When BaCaLa in P4/nmm is calculated with DFT (PBEsol), the volume per atom is 43.5 Å^3/atom.

When SrCa4MgO6 (strontium calcium magnesium oxide) in C2/m, no. 12 is calculated with HSE06 hybrid DFT, the volume per atom is 13.7 Å^3/atom.

When Bi4Sb2Se9 in P-1, no. 2 is calculated with rev-vdW-DF2, the volume per atom is 28.5 Å^3/atom.

We ran DFT (PBEsol) on the Y-Rh-Zn compound Y2RhZn6 in P-3m1, no. 164 and found that its volume per atom is 17.0 Å^3/atom.

When Hf3In in P63/mmc is calculated with SevenNet-0 (machine-learned potential), the volume per atom is 22.0 Å^3/atom.

When GdNi4Ge (gadolinium nickel germanide) in Cmmm, no. 65 is calculated with MACE-MPA-0 (machine-learned potential), the volume per atom is 14.3 Å^3/atom.

When the La-Ir-Sn compound La6IrSn2 in P-62m, no. 189 is calculated with PET-OMat-S (machine-learned potential), the volume per atom is 31.6 Å^3/atom.

We ran PET-OMAD-S (machine-learned potential) on Zn2NBr in Pna21, no. 33 and found that its volume per atom is 17.5 Å^3/atom.

When C3NH5Br in P-1, no. 2 is calculated with r2SCAN+D3(BJ), the volume per atom is 10.5 Å^3/atom. In the lab, it shows a volume of 10.66 Å³/atom (100 K, diffraction).

When the Sr-Ag-Al compound SrAgAl6 in P4/mmm, no. 123 is calculated with r2SCAN+SOC, the volume per atom is 20.7 Å^3/atom.

When Pt3TiTeSe7 in Cm, no. 8 is calculated with r2SCAN+D3(BJ), the volume per atom is 22.6 Å^3/atom.

When Ir5Co in P-62m is calculated with DFT (PBEsol) (remark: not the ground state), the volume per atom is 13.6 Å^3/atom.

We ran r2SCAN meta-GGA on CdO (cadmium oxide) in I4/m, no. 87 and found that its volume per atom is 19.3 Å^3/atom. As measured, CdO (Fm-3m) has a volume of 12.94 Å³/atom (diffraction).

We ran PET-OMat-S (machine-learned potential) on the Ca-Ag-Zn compound Ca5Ag4Zn in P4/mmm, no. 123 and found that its volume per atom is 25.7 Å^3/atom.

We ran MACE-MPA-0 (machine-learned potential) on ordered SrAs2.5P0.5 in Cm, no. 8 and found that its volume per atom is 25.0 Å^3/atom.

When the Y-Au-Al compound YAu2Al2 in I4/mmm, no. 139 is calculated with MACE-MPA-0 (machine-learned potential), the volume per atom is 20.0 Å^3/atom.